Formula, Symmetry, Case, Functional, Remark, Result, measured
SrYPt2P2, P-3m1, -, DFT-r2SCAN, -, a-axis lattice constant 4.115 Å; c lattice constant 8.382 Å; crystallographic density Dx 8.491 g cm⁻³; average nearest-neighbor distance ⟨dNN⟩ 2.635 Å; smallest interatomic separation 2.377 Å, -
Ti₃NbAl₁₂ intermetallic, Im-3m, -, OFR2, -, ΔEf -0.37 eV atom⁻¹, -
RuZn₄ intermetallic, I4/m, -, DFT-r2SCAN, -, theoretical VBM–CBM gap 0.00 eV, -
strontium zinc chloride SrZnCl₄, I4₁/a, -, DFT-PBEsol, -, volume 24.6 A^3/atom, -
CaNiGa₄ intermetallic, Pmma, -, SCAN+rVV10, -, electronic density of states near the Fermi level (within about 0.4 eV) 0.296 states/eV per atom, -
WAl intermetallic, P4/nmm, "(110) surface, 11.5 Å thick", DFT-PBEsol, -, theoretical VBM–CBM gap 0.00 eV, -
BaMg2AgSi, I4mm, -, r2SCAN+SOC, -, ΔEf -0.32 eV atom⁻¹, -
NbTi₂CN₂ (110) surface, I4mm, 8.6 Å thick, DFT-HSE06, doubtful: it includes the strain energy of another functional's geometry, surface energy 1.52 J/m^2, -
ZnSe, R3m, "(11-20) surface, 9.9 Å film", DFT-PBEsol, -, valence band maximum below the vacuum level 5.74 eV, ZnSe (F-43m): ionisation energy = 6.7 eV (approximate value)
cesium lithium tin chloride CsLiSnCl₆, P312, "(11-20) surface, 13.0 Å thick", SCAN+rVV10, -, valence band maximum below the vacuum level 6.72 eV, -
tantalum molybdenum selenide Ta₄MoSe₁₀, Cm, "substitutional Nb on the Ta site (site 3 of 4), 1/12 substitution", r2SCAN+D3(BJ), -, electronic density of states near the Fermi level (within about 0.4 eV) 0.526 states/eV per atom, -
BaI₂O₆, C2/c, "substitutional Cs on the Ba site, 1/4 substitution", DFT-PBEsol, -, theoretical widest gap in the density of states around EF 3.182 eV; theoretical energy separation between the highest filled and lowest empty states 0.000 eV, -
ilmenite-type zinc metasilicate (11-20) surface, R-3, 4.8 Å thick, optB88-vdW, doubtful: it includes the strain energy of another functional's geometry, surface energy 1.51 J/m^2, -
GaHgTeI, -, "substitutional Cd on the Ga site in a sheet, 1/9 substitution", HISS, doubtful, CBM depth below vacuum 5.25 eV, -
mercury zinc sulfide Hg₄ZnS₅, I-4m2, "(100) surface, 6.1 Å thick", HSE12, -, CBM depth below vacuum 4.06 eV, -
CuAuSn intermetallic, I4/mmm, "(100) surface, 4.1 Å thick", DFT-HSE06, doubtful, electronic density of states near the Fermi level (within about 0.2 eV) 0.285 states/eV per atom, -
InSiTe3, C2/m, "sheet, 2 layers", HSE06+D3, -, theoretical min. direct gap 1.373 eV, -
ZnGePAs, I2₁2₁2₁, "substitutional Si on the P site, 1/8 substitution", DFT-r2SCAN, -, theoretical widest gap in the density of states around EF 0.905 eV; theoretical energy separation between the highest filled and lowest empty states 0.000 eV, -
Ru2Rh3Pt4, C2/m, "(100) surface, 16.4 Å film", HSEsol, -, electronic density of states near the Fermi level (within about 0.2 eV) 0.913 states/eV per atom, -
sodium lithium iodide Na₃LiI₄, Cmmm, "substitutional Pb on the Na site (site 2 of 2), 1/12 substitution", DFT-PBEsol, doubtful: two programs disagree under PBEsol, largest on-site spin moment 0.393 Bohr magnetons, -
MoAl₅ intermetallic, R-3c, "substitutional Si on the Al site (next to 9 Al and 3 Mo), 1/40 substitution", MACE-MPA-0 (machine-learned potential), -, substitutional energy 0.47 eV, -
beta-gallium(II) sulfide, P6₃/mmc, "substitutional Mo on the S site, 1/16 substitution", DFT-HSE06, -, theoretical widest gap in the density of states around EF 0.215 eV; theoretical energy separation between the highest filled and lowest empty states 0.000 eV; M_tot per cell 4 Bohr magnetons; largest on-site spin moment 3.221 Bohr magnetons, "undoped GaS (beta polytype, hexagonal, P63/mmc): band gap = 2.59 eV (77 K)"
Ir₃Ni intermetallic, P-6m2, "(11-20) surface, 8.1 Å thick", MS-B86bl, -, work function Φ 4.78 eV, -
SiGe (100) surface, Pnnm, "11.1 Å slab, dangling bonds saturated with H", DFT (LDA), -, valence band maximum below the vacuum level 4.84 eV, -
Al₂GaPSb₂, Cm, "substitutional Te on the P site, 1/6 substitution", DFT-HSE06, -, theoretical widest gap in the density of states around EF 1.344 eV; theoretical energy separation between the highest filled and lowest empty states 0.000 eV, -
GaInCdSe₂Te₂, C2, "neutral missing Te atom, 35-site supercell, all Δμ = 0 relative to the elemental phases", DFT-PBEsol, -, formation energy 1.86 eV, -
molybdenum rhenium selenide MoReSe₄, Pmmn, "isolated sheet, layer number N = 1", r2SCAN+SOC, -, work function Φ 4.46 eV, -
cubic boron nitride, -, "substitutional Co on the B site, 1/27 substitution", DFT-r2SCAN, -, theoretical widest gap in the density of states around EF 1.639 eV; theoretical energy separation between the highest filled and lowest empty states 0.000 eV, "undoped BN (cubic, F-43m): band gap = 6.0 eV"
lithium tin sulfide LiSnS₂, R-3m, "(10-10) surface, 6.5 Å thick", r2SCAN+D3(BJ)-ATM, -, work function Φ 4.62 eV, -
paraguanajuatite (bismuth(III) selenide), -, "substitutional vanadium on the Bi site, 1/14 substitution", MACE-MPA-0 (machine-learned potential), doubtful: it includes the strain energy of another functional's geometry, substitutional energy -0.03 eV, -
ytterbium cerium selenide YbCeSe₃, Cmcm, "(110) surface, 3.8 Å thick", DFT-PBEsol, -, average nearest-neighbor distance ⟨dNN⟩ 2.756 Å; slab thickness d between the centres of the outermost atoms 2.664 Å; smallest interatomic separation 2.736 Å, -
Ag2Zn2InGa, Pm, -, DFT-HSE06, -, "electronic density of states near the Fermi level (within about 0.4 eV) 0.285 states/eV per atom; E_mix (ref. AgZnGa and AgZnIn, both P3m1) 4.114 meV/atom", -